DFT results

Formula & Space group & System & Method & Remark & Highest phonon wavenumber at q = 0 (without LO–TO splitting) [cm⁻¹] & measured \\
\hline
Se₄WZr & Cmm2 & - & GFN1-xTB (tight binding) & doubtful: it relaxed to a cell whose proportions differ from the given one's by over 8%; without LO-TO splitting & 259 & - \\
Pd₆ScTi & P4/mmm & - & PET-OMat-S (machine-learned potential) & without LO-TO splitting & 230 & - \\
ordered Sc₀.₇₅In₀.₂₅N & Pm3̄m & biaxial ε∥ = +1%, (001) plane & PBEsol & without LO-TO splitting & 541 & - \\
AlNaS₂ & P3̄m1 & - & HSE06 & without LO-TO splitting & 457 & - \\
CoN₂Ti & P3m1 & - & PBEsol & without LO-TO splitting & 638 & - \\
Na2InAlSe4 & I-4 & - & PET-OMAD-S+D3(BJ) (machine-learned potential) & doubtful: it relaxed to a cell whose proportions differ from the given one's by over 8%; without LO-TO splitting & 379 & - \\
AlMoN₂ & Pmma & - & MACE-MPA-0 (machine-learned potential) & without LO-TO splitting & 616 & - \\
Al₄As₆BGa & P3m1 & - & PET-MAD-S 1.6 (machine-learned potential) & without LO-TO splitting & 627 & - \\
NiPdSiSr & P6̄m2 & - & PET-OMat-S (machine-learned potential) & without LO-TO splitting & 312 & - \\
Mn₇Sn & I4/mmm & - & PBEsol & not the ground state; doubtful; without LO-TO splitting & 296 & - \\
L10 CoPt & - & - & MACE-MPA-0 (machine-learned potential) & without LO-TO splitting & 190 & - \\
rocksalt sodium fluoride & Fm3̄m & biaxial ε∥ = -1.6%, (001) plane & PBEsol & without LO-TO splitting & 277 & unstrained NaF (Fm-3m): highest zone-centre phonon = 250.5 cm⁻¹ \\